1. potassium copper thorium sulfide K2Cu2ThS4 (C2/m): DFT-HSE06 net moment 0.00 μB/atom
2. Rh3BSb (P63/m), rich: B: DFT-r2SCAN surface energy of the lowest termination of the easiest face at the B-rich limit 1.29 J/m², work function of the lowest termination of the easiest face where B is richest 4.79 eV
3. hafnium zirconium nitride Hf4ZrN5 (I4/m): DFT-r2SCAN net moment 0.00 μB/atom
4. platinum silicide Pt3Si2 (Cmcm), (131) surface plane: DFT-r2SCAN surface energy 1.39 J/m2
5. Ba3Al2Sn2 (Immm): DFT-PBEsol energy of formation -0.54 eV/atom
6. YCo8O4(PO4)3F4 (P1): r²SCAN+U volume 11.4 Å³/atom
7. BaTiTeO6 (P312): DFT-HSE06 calculated least direct gap 4.16 eV
8. intermetallic Cu11Ga3 (Amm2): RPBE (remark: relaxed again to a volume 8% larger than its try's) adsorption energy of C by RPBE 3.57 eV
9. intermetallic MnGa2 (P4/mmm): r²SCAN+rVV10 energy above competing phases 23 meV/atom, cohesive energy 3.35 eV/atom, states at Fermi level 0.31 per eV per atom
10. copper cadmium fluoride CuCdF4 (I4/mcm): DFT-r2SCAN volume 12.2 Å³/atom; vs experimental value: volume = 12.21 Å³/atom (293 K, diffraction)
11. hafnium vanadium germanide HfVGe (P4/nmm), (001) surface plane: DFT-PBEsol work function 3.14 eV
12. Cu4O3 (I41/amd): DFT-r2SCAN volume 11.8 Å³/atom; vs experimental value: volume = 12.09 Å³/atom (diffraction)
13. post-titanite CaGe2O5: r²SCANh volume 10.8 Å³/atom; vs experimental value: CaGe2O5 (P1): volume = 11.28 Å³/atom (diffraction)
14. intermetallic NaAu4Ga2 (P21/c), neutral Na monovacancy, Na-rich: DFT-r2SCAN defect formation energy 1.57 eV
15. NbBO4 (I41/amd): DFT-r2SCAN depth of the self-trapped electron's level 0.58 eV, electron self-trapping energy 0.18 eV, depth of the level of an electron self-trapped on Nb 0.58 eV
16. Ti8BC7 (Fm-3m): DFT-r2SCAN density 4.82 g/cm³, cohesive energy 6.96 eV/atom, states at Fermi level 0.176 per eV per atom
17. Th2Al (I4/mcm), (211) surface: r²SCAN+rVV10 surface energy 1.43 J/m2
18. yttrium silver telluride YAgTe2 (P-421m): r²SCAN+rVV10 energy of formation -1.08 eV/atom
19. thallium gadolinium iodide Tl3GdI6 (P21/c): PBEsol, at the ground state's structure estimated depth of Ce³⁺'s 5d level below the conduction band 0.85 eV
20. lanthanum rhenium palladium antimonide La16RePd15Sb32 (I-42m), (110) surface plane: r²SCAN+rVV10 surface energy 1.05 J/m2
21. Sr3GeO (Pnma): r²SCAN+rVV10 density 4.59 g/cm³, energy above competing phases -22 meV/atom, cohesive energy 4.19 eV/atom
22. TlVO3 (Pbcm): r²SCAN+rVV10 shear modulus 9 GPa, Young's modulus 26 GPa
23. tetragonal barium titanate: DFT-r2SCAN calculated band gap 2.22 eV; vs experimental value: band gap = 3.3 eV (n-type)
24. tungsten trioxide (P4/nmm): evGW0 calculated band gap 1.86 eV; vs experimental value: WO3 (P21/c): band gap = 2.8 eV (n-type)
25. (001) monoclinic rubidium tantalate surface (C2/m): the study of adsorption in HSE06 (starting from r²SCAN's structures) (remark: at this coverage) adsorption energy of H by HSE06 1.19 eV
26. magnesium rhodium germanide MgRh2Ge (Fm-3m): r²SCAN+rVV10 shear modulus 83 GPa, Young's modulus 218 GPa
27. L12 Pt3Sn (Pm-3m): DFT-r2SCAN density 17.92 g/cm³, energy above competing phases -48 meV/atom, cohesive energy 5.47 eV/atom, states at Fermi level 0.30 per eV per atom
28. silver cadmium indium sulfide AgCd2InS4 (Cm): DFT-r2SCAN shear modulus 16 GPa, Young's modulus 43 GPa
29. Na2HoWO4(PO4) (Ibca), O vacancy: the study of a defect in DD-RSH-CAM (with r²SCAN's lattice and size correction) (remark: 4f levels left out) defect's deepest level by DD-RSH-CAM, from the nearer band edge 3.99 eV, anion vacancy's donor level below the conduction-band bottom, by DD-RSH-CAM 3.99 eV
30. 8H-silicon carbide, substitutional Co impurity at the Si site: the study of a defect (r²SCAN, against HSE06's band edges) defect's formation energy in mid-gap, under the growth that favours it 3.75 eV
31. Pt8Sb (I4/mmm), (301) surface: RPBE adsorption energy of H by RPBE -0.36 eV, adsorption energy of OH by RPBE 0.92 eV, adsorption energy of H less that of OH by RPBE -1.28 eV
32. CuMgO2 (Cmme): r²SCAN+rVV10 net moment 0.00 μB/atom